{"formula": "Mg2ScPd3", "sg": "P4/mmm", "case": "-1.5% uniaxial strain parallel to [110]", "xc": "r2SCAN+SOC", "remark": "doubtful", "strain energy [meV per atom]": 0.345}
{"formula": "Y2AsO2", "sg": "I4/mmm", "xc": "HSE", "E_form [eV per atom]": -2.84}
{"formula": "ottemannite (Sn2S3)", "xc": "GGA-PBEsol", "softest optical mode frequency at q = 0 (negative if unstable) [cm⁻¹]": 32.07}
{"formula": "Ca2CdBr6", "sg": "C2/m", "xc": "rVV10", "E_form [eV per atom]": -1.93}
{"formula": "SrPbSn2O6", "sg": "R3", "case": "-1.6% uniaxial strain along [0001]", "xc": "GGA-PBEsol", "strain energy [meV per atom]": 0.890, "stress along the uniaxial loading direction (positive for tension) [GPa]": -1.194}
{"formula": "CoNiZn2", "sg": "P4/mmm", "xc": "HISS", "density of states within about 0.2 eV of the Fermi energy [states/eV per atom]": 0.219, "degree of spin polarisation around EF [%]": -10.22, "maximum local spin moment [Bohr magnetons]": 1.885}
{"formula": "In6P4SbAs", "sg": "Cm", "case": "under biaxial strain of -1.5% in the (010) plane", "xc": "GGA-PBEsol", "remark": "without LO-TO splitting", "highest optical phonon frequency at Γ [cm⁻¹]": 327}
{"formula": "Cs2SrMnI6", "sg": "Fm-3m", "xc": "PBEsol+DMFT", "long-time d-shell moment in the paramagnet (maximum over sites) [Bohr magnetons]": 4.873, "highest instantaneous on-site magnetic moment of the d electrons [Bohr magnetons]": 4.886}
{"formula": "ScZn2", "sg": "P-62m", "xc": "HSEsol", "density of states within about 0.4 eV of the Fermi energy [states/eV per atom]": 0.378}
{"formula": "RbTaOIBr3", "sg": "P1", "xc": "GGA-PBEsol", "harmonic average of the effective mass of holes over crystal directions [m_0]": 1.075}
{"formula": "MnSnNi10", "sg": "C2/m", "xc": "HSE", "remark": "doubtful: the cell isn't fully relaxed", "magnetic moment [μB per atom]": 0.96}
{"formula": "MoZr3Nb2N6", "sg": "P-6m2", "xc": "PET-MAD-S 1.6 (machine-learned potential)", "mean atomic volume [Å^3/atom]": 11.1}
{"formula": "cubic Na2S", "measured": "volume = 23.39 Å³/atom (diffraction)", "xc": "GGA-PBEsol", "mean atomic volume [Å^3/atom]": 22.8}
{"formula": "Nb2MoAl", "sg": "P4_2/mmc", "case": "with the lattice vectors of V2MoAl", "xc": "HSEsol", "calculated bandgap [eV]": 0.00}
{"formula": "BiSb3Ge2O10", "sg": "P1", "xc": "r²SCAN", "remark": "doubtful", "CBM effective mass [m_0]": 0.81}
{"formula": "Sc2CuAgSe4", "sg": "Cm", "xc": "r²SCAN", "shortest Se nearest-neighbour distance [Å]": 2.463, "longest Se bond length in the first coordination shell [Å]": 2.815}
{"formula": "Mg2Cd3S3Te2", "sg": "R3m", "case": "-0.8% uniaxial strain parallel to [11-20]", "xc": "GGA-PBEsol", "softest optical mode frequency at q = 0 (negative if unstable) [cm⁻¹]": 23.00}
{"formula": "YPt2Pd", "sg": "P4/mmm", "xc": "HISS", "mean atomic volume [Å^3/atom]": 17.0}
{"formula": "GePSe", "sg": "P-1", "xc": "HSE06+D3(BJ)", "mean atomic volume [Å^3/atom]": 21.9}
{"formula": "WCuPtNi", "sg": "I-4m2", "xc": "r²SCAN", "mean atomic volume [Å^3/atom]": 13.2}
{"formula": "SnSiO4", "sg": "Cmmm", "xc": "RS-DDH", "calculated smallest valence-to-conduction band gap at the same k-point [eV]": 4.812}
{"formula": "In3Al2P4N", "sg": "Imm2", "xc": "r²SCAN", "E_form [eV per atom]": -0.43}
{"formula": "Mg2Cu6C", "sg": "Fm-3m", "xc": "PET-MAD-S 1.6 (machine-learned potential)", "arithmetic mean of the Voigt and Reuss shear moduli [GPa]": 22.56, "isotropic Young's modulus in the Voigt–Reuss–Hill (VRH) scheme [GPa]": 63.63, "elastic modulus C11 [GPa]": 150.9, "elastic modulus C12 [GPa]": 102.3, "elastic modulus C44 [GPa]": 21.47, "Poisson's ratio from the Hill-averaged bulk and shear moduli": 0.410}
{"formula": "Ti5Ru4Al", "sg": "P4/mmm", "xc": "r²SCAN", "lattice constant a [Å]": 3.085, "c [Å]": 15.45, "density ρ [g/cc]": 7.573, "⟨dNN⟩ [Å]": 2.651}
{"formula": "MgSb2", "sg": "Immm", "xc": "LDA", "density of states within about 0.2 eV of the Fermi energy [states/eV per atom]": 0.389}
{"formula": "TaRu2Al3", "sg": "P4mm", "xc": "MACE-MPA-0 (machine-learned potential)", "softest optical mode frequency at q = 0 (negative if unstable) [cm⁻¹]": 100.1}
{"formula": "LaTiPt2Ge2", "sg": "P-3m1", "xc": "MS-B86bl", "density of states within about 0.2 eV of the Fermi energy [states/eV per atom]": 0.609}
{"formula": "Mg5ZnO6", "sg": "P-6m2", "xc": "SevenNet-0 (machine-learned potential)", "mean atomic volume [Å^3/atom]": 11.4}
{"formula": "K2Na2SeTe", "sg": "P4mm", "xc": "PET-MAD-S 1.6 (machine-learned potential)", "softest optical mode frequency at q = 0 (negative if unstable) [cm⁻¹]": 71.64}
{"formula": "Ga5As2Sb3", "sg": "R-3m", "xc": "MACE-MPA-0 (machine-learned potential)", "softest optical mode frequency at q = 0 (negative if unstable) [cm⁻¹]": 39.02}
{"formula": "L12 HfPt3", "sg": "Pm-3m", "xc": "GGA-PBEsol", "density of states within about 0.2 eV of the Fermi energy [states/eV per atom]": 0.065, "isotropically averaged Drude plasma energy [eV]": 2.258, "(ρλ)_avg over directions [10⁻¹⁶ Ω m²]": 82.47}
{"formula": "Ba4CuPdO6", "sg": "C2/m", "xc": "r²SCAN", "density of states within about 0.4 eV of the Fermi energy [states/eV per atom]": 0.181}